DFT results

DFT-r2SCAN predicts that Ti3Rh3Ga2 (R3m) has a plasma frequency of 0.80 eV, a rms Fermi velocity of 1.59 ×10⁵ m/s, a resistivity times mean free path of 161 ×10⁻¹⁶ Ω m², a lowest plasma frequency of 0.72 eV, a highest plasma frequency of 0.94 eV and a resistivity times mean free path along best axis of 129 ×10⁻¹⁶ Ω m².

DFT-r2SCAN gives Ga<sub>2</sub>PtTi<sub>2</sub> (#127) a colour CIELAB (L*) of 78, a colour CIELAB (a*) of -2, a colour CIELAB (b*) of 2 and a colour CIELAB (C*) of 3.

DFT-r2SCAN gives CsNa<sub>3</sub>P<sub>4</sub>O<sub>12</sub>·4H<sub>2</sub>O (#44) a volume of 12.1 Å³ per atom. As measured, CsNa3P4O12·4H2O (Imm2) has a volume of 12.39 Å³/atom (diffraction).

DFT-r2SCAN gives As<sub>3</sub>BaMo<sub>3</sub> (#176) a field gradient Vzz (Ba) of 1.46 ×10²¹ V/m², a field gradient's asymmetry (Ba) of 0.00, a quadrupole coupling size (Ba) of 8.34 MHz, a highest NQR line (Ba) of 4.17 MHz, a field gradient Vzz (Mo) of -9.32 ×10²¹ V/m² and a field gradient's asymmetry (Mo) of 0.54.

r2SCAN+rVV10 gives NpRb<sub>3</sub>Se<sub>4</sub> (#13) a distance to the next valence band of its spin of 0.02 eV.

r2SCAN+rVV10 predicts that Pd2PtTe6 (C2/m) (remark: elastically unstable) has an elastic constant (C11) of 46.4 GPa, an elastic constant (C12) of 19.1 GPa, an elastic constant (C13) of 36.1 GPa, an elastic constant (C22) of 93.9 GPa, an elastic constant (C23) of 35.1 GPa and an elastic constant (C33) of 42.8 GPa.

DFT-r2SCAN gives NSnTi<sub>2</sub> (#160) a nearest neighbours (Ti–N) of 2.10 Å and a nearest neighbours (Ti–Sn) of 2.91 Å.

DFT-r2SCAN predicts that Ag2RuO4 (Pnma) has an electron density of states mass of 4.4 m_e, an effective density of conduction states at 300 K of 2.3e+20 per cm³, a distance to the next conduction band of its spin of 0.07 eV, a hole mass of 4.8 m_e, a hole density of states mass of 7.4 m_e and an effective density of valence states at 300 K of 5.1e+20 per cm³.

DFT-r2SCAN predicts that ordered Ba<sub>0.5</sub>Sr<sub>0.5</sub>AgZn (#164) has a plasma frequency of 4.47 eV, a rms Fermi velocity of 6.11 ×10⁵ m/s, a resistivity times mean free path of 17.6 ×10⁻¹⁶ Ω m², a lowest plasma frequency of 2.89 eV, a highest plasma frequency of 5.08 eV and a resistivity times mean free path along best axis of 14.3 ×10⁻¹⁶ Ω m².

DFT-r2SCAN gives Mn<sub>5</sub>Si<sub>3</sub> (#140) an electrons per atom (filled shells, Mn 3d) of 5.8, a band centre from the Fermi level (filled shells, Mn 3d) of -2.59 eV, an electrons per atom (filled shells, Si 3p) of 3.2 and a band centre from the Fermi level (filled shells, Si 3p) of -4.08 eV.

DFT-r2SCAN gives AuCaInY (#99) a shear modulus of 29.0 GPa, a Young's modulus of 74.1 GPa, a Poisson ratio of 0.28, a density of 7.18 g/cm³, a hydrostatic bulk modulus of 55.9 GPa and a universal anisotropy index of 0.55.

r2SCAN+rVV10 gives copper gallium telluride (#160) a wavelength (dip in reflectance) of 650 nm and a reflectance (dip in reflectance) of 29 %.

DFT-r2SCAN gives C<sub>3</sub>Hf<sub>2</sub>Ti (#164) a bulk modulus of 247 GPa.

DFT-r2SCAN predicts that C15 CaAl2 (Fd-3m) has a permittivity at 633 nm (ε1) of -6.1 and a permittivity at 633 nm (ε2) of 14.

DFT-r2SCAN gives Hf2ZrIn (I4/mmm) a mean Bader basin volume (Hf) of 21.1 Å³, a mean Bader basin volume (Zr) of 18.9 Å³ and a mean Bader basin volume (In) of 27.0 Å³.

DFT-r2SCAN gives GeS<sub>3</sub>Y<sub>4</sub> (#166) a mean Bader charge (Y) of 1.75 e, a mean Bader charge (Ge) of -2.04 e and a mean Bader charge (S) of -1.65 e.

DFT-r2SCAN predicts that C<sub>3</sub>Cr<sub>4</sub>Ge<sub>3</sub>Hf<sub>2</sub> (#15) has a states at the Fermi level per eV per atom of its element (Hf 5d) of 0.42, a states at the Fermi level per eV per atom of its element (Cr 3d) of 0.89, a states at the Fermi level per eV per atom of its element (Ge 4s) of 0.019, a states at the Fermi level per eV per atom of its element (Ge 4p) of 0.25 and a states at the Fermi level per eV per atom of its element (C 2p) of 0.074.

DFT-r2SCAN predicts that Al<sub>2</sub>Ni<sub>9</sub>Zr (#123) has a volume of 11.6 Å³ per atom.

DFT-r2SCAN predicts that ZrTaO4 (I41md) has an electron density of states mass of 4.8 m_e, an effective density of conduction states at 300 K of 2.6e+20 per cm³, a distance to the next conduction band of its spin of 0.06 eV, a hole mass of 2.0 m_e, a hole density of states mass of 4.4 m_e and an effective density of valence states at 300 K of 2.3e+20 per cm³.

DFT-r2SCAN gives Heusler AlMnNi<sub>2</sub> a colour CIELAB (L*) of 73, a colour CIELAB (a*) of -4, a colour CIELAB (b*) of 4 and a colour CIELAB (C*) of 6.

r2SCAN+rVV10 gives CuInSb<sub>2</sub>Se<sub>5</sub> (#36) an electron mass (along a) of 0.13 m_e, an electron mass (along b) of 0.28 m_e and an electron mass (along c) of 0.41 m_e.

DFT-r2SCAN predicts that Ca<sub>2</sub>Sr<sub>5</sub> (#12) has a net moment of 0.16 μB per atom.

r2SCAN+rVV10 gives TaTe<sub>3</sub> (#63) a field gradient Vzz (Ta) of -3.59 ×10²¹ V/m², a field gradient's asymmetry (Ta) of 0.18, a quadrupole coupling size (Ta) of 275 MHz and a highest NQR line (Ta) of 58.8 MHz.

DFT-r2SCAN predicts that AlLi<sub>2</sub>MnS<sub>4</sub> (#10) has an energy above hull of 47 meV/atom, a cohesive energy of 4.00 eV/atom and a density of 2.89 g/cm³.

DFT-r2SCAN predicts that AlAuPd (#189) has a mean Bader charge (Pd) of -0.91 e, a mean Bader charge (Au) of -1.00 e and a mean Bader charge (Al) of 1.90 e.

DFT-r2SCAN predicts that filled skutterudite NdRu4Sb12 has a shear modulus of 54.2 GPa, a Young's modulus of 139 GPa, a Poisson ratio of 0.28, a density of 8.22 g/cm³, a hydrostatic bulk modulus of 104 GPa and a universal anisotropy index of 0.39.

r2SCAN+rVV10 gives ordered Ga<sub>0.75</sub>Al<sub>0.25</sub>Sb (#215) a field gradient Vzz (Ga) of 0.018 ×10²¹ V/m², a field gradient's asymmetry (Ga) of 0.00, a quadrupole coupling size (Ga) of 0.075 MHz, a highest NQR line (Ga) of 0.037 MHz, a field gradient Vzz (Al) of 0.00 ×10²¹ V/m² and a field gradient Vzz (Sb) of -6.44 ×10²¹ V/m².

DFT-r2SCAN predicts that VMnGa2 (P4/mmm) has a net moment of 0.00 μB per atom.

DFT-HSE06 gives BaS<sub>2</sub>SeTi (#123) a calculated band gap of 0.22 eV.

DFT-r2SCAN gives BiO<sub>6</sub>SbSr (#163) a quadrupole coupling size (Bi) of 144 MHz, a highest NQR line (Bi) of 24.0 MHz, a field gradient Vzz (Sb) of 3.47 ×10²¹ V/m², a field gradient's asymmetry (Sb) of 0.00, a quadrupole coupling size (Sb) of 45.6 MHz and a highest NQR line (Sb) of 13.7 MHz.

r2SCAN shifted to the HSE06 gap gives Tl3BiNp2O9 (P-3m1) a refractive index at long wavelengths of 2.56, an electronic permittivity of 6.57, a refractive index at 589 nm of 2.77, a birefringence at long wavelengths of 0.005, a birefringence at 589 nm of 0.007 and an onset of direct absorption at 1 per μm of 2.75 eV.

DFT-r2SCAN gives CsRbCdSn (P21/m) a field gradient Vzz (Cs) of -4.77 ×10²¹ V/m², a field gradient's asymmetry (Cs) of 0.13, a quadrupole coupling size (Cs) of 0.396 MHz, a highest NQR line (Cs) of 0.085 MHz, a field gradient Vzz (Rb) of -1.68 ×10²¹ V/m² and a field gradient's asymmetry (Rb) of 0.96.